Computed values

Compound & experiment & Functional & Volume per atom [Å^3/atom] \\
\hline
B1 ZnS & ZnS (P63mc): volume 19.81 Å³/atom (diffraction) & PBE+D3 & 16 \\